SSeZr, freestanding sheet
functional: LDA
remark: doubtful
ionization potential: 5.9 eV

monoclinic BiMn2O6Sb (space group Cm, No. 8)
functional: PET-OMat-S (machine-learned potential)
lowest optical phonon at the zone centre (negative if imaginary): 41.26 cm⁻¹

AgIn2 (space group I4/mmm), at 0.5 GPa
functional: SevenNet-0 (machine-learned potential)
volume: 23 Å³ per atom
lab value: AgIn2 (I4/mcm) at ambient pressure: volume 22.17 Å³/atom (diffraction)

rock-salt NSc (space group Fm-3m, No. 225)
functional: PBEsol
density of states within about 0.2 eV of the Fermi level: 0.031 states/eV per atom
shear modulus (Hill average): 166.3 GPa
Young's modulus (Hill average): 396.4 GPa
elastic constant C11: 429.3 GPa
elastic constant C12: 106.4 GPa
elastic constant C44: 169.7 GPa

ordered Ge0.5Sn0.5Se2, freestanding sheet
functional: PW91
calculated band gap: 0.2 eV

monoclinic ordered Al0.5In0.5N (space group Pm, No. 6), Pm-ordered, unlike-pair fraction 56%
functional: PBE0@PBE
remark: doubtful: the cells may differ in a second way, such as a distortion that only some of them made, so their differences needn't come from the stated change
calculated smallest direct gap: 3.055 eV
lab value: Al0.5In0.5N (alloy, wurtzite, P63mc): optical gap 2.56 eV (film, sputtered on sapphire, degenerate n-type 10^20-10^21 cm-3, Burstein-Moss shifted)

cubic AgF6K2W (space group Fm-3m, No. 225)
functional: SCAN
remark: doubtful: a missing or small moment may come from starting with too little spin, or none
density of states within about 0.2 eV of the Fermi level: 1.717 states/eV per atom

tetragonal Al5AuW2 (space group P4/mmm, No. 123), under biaxial strain of +0.5% in the (001) plane
functional: PET-MAD-S 1.6 (machine-learned potential)
energy relative to the unstrained cell: 1.035 meV/atom
mean in-plane stress, positive in tension: 2.095 GPa

orthorhombic Fe2NiPt (space group Cmmm, No. 65)
functional: MACE-MPA-0 (machine-learned potential)
volume: 13 Å³ per atom

Zr2Rh (space group I4/mcm)
functional: LDA
remark: doubtful: it includes the strain energy of another functional's geometry
energy of formation: -0.6 eV per atom

rhombohedral Al2LaLuO6 (space group R32, No. 155), biaxially strained by +3% in the (0001) plane, cell otherwise fixed
functional: PBE
mean distance to the nearest neighbour: 2.035 Å
shortest distance from Al to its first shell of neighbours: 1.942 Å
longest distance from Al to its first shell of neighbours: 1.988 Å

tetragonal ordered Hf0.25Zr0.5Ti0.25O2 (space group I-4, No. 82), under biaxial strain of +2% in the (001) plane
functional: r2SCAN
volume: 11 Å³ per atom

monoclinic ordered Sn1.5Ge1.5N4 (space group C2, No. 5)
functional: HSE06@PBE
calculated smallest direct gap: 1.877 eV

PtS2, freestanding sheet
functional: HSE06@PBE
electron affinity: 4.4 eV

cubic InSn (space group Pm-3m, No. 221)
functional: PBEsol
density: 7.420 g/cm³
mean distance to the nearest neighbour: 3.238 Å
lattice constant a: 3.739 Å
shortest distance from Sn to another atom: 3.238 Å

orthorhombic ordered Mg0.5Cd0.5S0.5Se0.5 (space group Pmm2, No. 25)
functional: PET-OMat-S (machine-learned potential)
remark: without LO-TO splitting
top optical phonon: 315 cm⁻¹

rhombohedral La2NiS6Zn (space group R-3, No. 148), external pressure of 1 GPa
functional: PET-OMAD-S (machine-learned potential)
volume: 19 Å³ per atom

cuprite (Cu2O), biaxially strained by +1.5% in the (001) plane, cell otherwise fixed
functional: PBEsol
mean distance to the nearest neighbour: 1.851 Å
shortest distance from O to its first shell of neighbours: 1.851 Å
longest distance from O to its first shell of neighbours: 1.851 Å

ThCr2Si2-type Co2LaP2
functional: PET-OMat-S (machine-learned potential)
energy of formation: -1.0 eV per atom

tetragonal CMo2NTi2 (space group I-4m2, No. 119), external pressure of 6 GPa
functional: r2SCAN
change in volume: -3.137 %

tetragonal KNbO3, -2.25% axial strain along [110] at fixed cross-section
functional: r2SCAN+D3(BJ)-ATM
remark: doubtful
hole mass (harmonic mean over directions): 1.461 m_e

trigonal ordered NbS1.5Se0.5 (space group P-3m1, No. 164), P-3m1-ordered, unlike-pair fraction 5%
functional: PBE+D3(BJ)
energy of formation: -1.1 eV per atom

trigonal Nb3O9Pb2Sn (space group P-3m1, No. 164), under biaxial strain of +1.6% in the (0001) plane
functional: r2SCAN
lattice constant a: 5.840 Å
lattice constant c: 6.810 Å
density: 7.891 g/cm³
mean distance to the nearest neighbour: 2.188 Å
shortest distance from Sn to its first shell of neighbours: 2.826 Å
longest distance from Sn to its first shell of neighbours: 2.920 Å

monoclinic ordered In0.4Ga0.6N (space group C2, No. 5)
functional: PBE
density: 6.338 g/cm³
mean distance to the nearest neighbour: 2.014 Å
lattice constant a: 10.54 Å
lattice constant b: 4.754 Å
lattice constant c: 7.463 Å
β of the conventional cell: 134.5 °

Si2GeO6 (space group C222), -2% biaxial strain in the (100) plane
functional: PBEsol
energy relative to the unstrained cell: 6.153 meV/atom
mean in-plane stress, positive in tension: -3.276 GPa

Fe3PtNi4 (space group P4/mmm), +1% uniaxial strain along [001], other dimensions held
functional: MACE-MPA-0 (machine-learned potential)
energy relative to the unstrained cell: 1.191 meV/atom
uniaxial stress, positive in tension: 3.171 GPa

3C-CSi (space group F-43m, No. 216)
functional: PET-OMat-S (machine-learned potential)
remark: doubtful: it includes the strain energy of another functional's geometry
energy relative to the P3m1 structure: -785.7 meV/atom

monoclinic MoTaW2 (space group C2/c, No. 15)
functional: LDA
remark: doubtful: it includes the strain energy of another functional's geometry
energy relative to the C2/m order with 44% unlike pairs: 0.145 meV/atom

orthorhombic F8PTa (space group Cmmm, No. 65), in the unit cell of AsTaF8
functional: PBE+D3(BJ)
calculated band gap: 2.4 eV

monoclinic Al2Mn3O6 (space group Cm, No. 8)
functional: r2SCAN
net moment: 0.0 μB per atom

merenskyite (PdTe2), under biaxial strain of -0.8% in the (0001) plane
functional: MACE-MPA-0 (machine-learned potential)
volume: 25 Å³ per atom
lab value: unstrained PdTe2 (P-3m1): volume 23.90 Å³/atom (113 K, diffraction)

Au (space group Fm-3m)
functional: PBE
volume: 18 Å³ per atom
lab value: volume 16.96 Å³/atom (diffraction)